Calculated properties

compound  space group  case  experiment  functional  remark  result
K2MgCl2I2  I4/mmm  S substituting for Cl, 1 in 10  -  r2SCAN meta-GGA  -  calculated largest spacing between adjacent energy levels near the Fermi level 3.250 eV; calculated energy separation between the highest filled and lowest empty states 0.982 eV
CrPO₅  Cc, monoclinic  -  -  HSE06 hybrid DFT  -  calculated largest spacing between adjacent energy levels near the Fermi level 3.394 eV; calculated energy separation between the highest filled and lowest empty states 3.394 eV; largest atomic spin magnetic moment 0.905 Bohr magnetons
Zr₂HfN₂O₃  Cm, monoclinic  neutral antisite Zr on the Hf sublattice (Zr_Hf) (next to 3 N and 3 O), cell size N_atoms = 32  -  DFT (PBEsol)  -  calculated largest spacing between adjacent energy levels near the Fermi level 2.819 eV; calculated energy separation between the highest filled and lowest empty states 2.819 eV
LaB₃O₆  C2/c, monoclinic  -  -  HSE06 hybrid DFT  -  calculated largest spacing between adjacent energy levels near the Fermi level 7.373 eV; calculated energy separation between the highest filled and lowest empty states 7.373 eV
MgHg4STe4  Imm2  neutral S-on-Te antisite (site 1 of 4), 50-atom cell  -  HSE06 hybrid DFT  -  calculated largest spacing between adjacent energy levels near the Fermi level 0.263 eV; calculated energy separation between the highest filled and lowest empty states 0.263 eV
Mg₄CsAs₃  P4/mmm, tetragonal  S substituting for As (S_As) (8-fold site), 1 of 12 replaced  -  HSE06 hybrid DFT  -  calculated largest spacing between adjacent energy levels near the Fermi level 1.714 eV; calculated energy separation between the highest filled and lowest empty states 0.000 eV
BaBr₂F₈  I4̄, tetragonal  -  -  HSE06 hybrid DFT  -  calculated largest spacing between adjacent energy levels near the Fermi level 5.228 eV; calculated energy separation between the highest filled and lowest empty states 5.228 eV
ZnCdMg₂O₄  Cm, monoclinic  -  -  HISS  -  calculated largest spacing between adjacent energy levels near the Fermi level 3.620 eV; calculated energy separation between the highest filled and lowest empty states 3.620 eV
SnHfO₄  P4̄2₁m, tetragonal  neutral O vacancy (V_O) (next to 1 Hf and 2 Sn), cell size N_atoms = 24  -  DFT (PBEsol)  -  calculated largest spacing between adjacent energy levels near the Fermi level 1.393 eV; calculated energy separation between the highest filled and lowest empty states 1.393 eV
wolframite-type GaTaO4  P2/c  Sc substituting for Ga, 1 in 4  undoped GaTaO4 (P2/c): band gap 4.61 eV (powder, diffuse reflectance)  DD-RSH-CAM  -  calculated largest spacing between adjacent energy levels near the Fermi level 6.414 eV; calculated energy separation between the highest filled and lowest empty states 6.414 eV
FePS  P21/c  -  band gap 0.25 eV (arsenopyrite type, ceramic, thermal gap, from data above 500 K, resistivity versus temperature)  HSE06 hybrid DFT  doubtful: the k-points may have missed a band edge, or a crossing of bands  calculated largest spacing between adjacent energy levels near the Fermi level 1.386 eV; calculated energy separation between the highest filled and lowest empty states 1.386 eV
Zn₄Cd₂STe₅  P1, triclinic  neutral Cd vacancy (V_Cd) (next to 1 S and 3 Te), cell size N_atoms = 24  -  HSE06 hybrid DFT  -  calculated largest spacing between adjacent energy levels near the Fermi level 1.812 eV; calculated energy separation between the highest filled and lowest empty states 0.000 eV
GaInO₃ II  -  Mo substituting for Ga (Mo_Ga), 1 of 6 replaced  undoped GaInO3 (β-Ga2O3 type, C2/m): band gap 3.3 eV (approximate)  HSE06 hybrid DFT  doubtful: the moment doesn't fit the electron count, so bands are partly filled on this k-mesh  calculated largest spacing between adjacent energy levels near the Fermi level 1.689 eV; calculated energy separation between the highest filled and lowest empty states 0.000 eV; net magnetic moment of the simulation cell (spin only) 2.5 Bohr magnetons; largest atomic spin magnetic moment 2.041 Bohr magnetons
TaInMn₂O₆  R3, rhombohedral  S substituting for O (S_O) (site 1 of 2), 1 of 24 replaced  -  HSE06 hybrid DFT  -  calculated largest spacing between adjacent energy levels near the Fermi level 2.937 eV; calculated energy separation between the highest filled and lowest empty states 2.937 eV; net magnetic moment of the simulation cell (spin only) 0.000 Bohr magnetons; largest atomic spin magnetic moment 4.378 Bohr magnetons
Co₃C₂Se₂O₁₀  C2/m, monoclinic  neutral Co vacancy (V_Co) (site 2 of 2), cell size N_atoms = 34  -  TM  doubtful: the moment doesn't fit the electron count, so bands are partly filled on this k-mesh  calculated largest spacing between adjacent energy levels near the Fermi level 0.253 eV; calculated energy separation between the highest filled and lowest empty states 0.000 eV
Hf2TiSnS8  P3m1  neutral H interstitial, 36-atom cell  -  r²SCAN+rVV10  -  calculated largest spacing between adjacent energy levels near the Fermi level 0.487 eV; calculated energy separation between the highest filled and lowest empty states 0.000 eV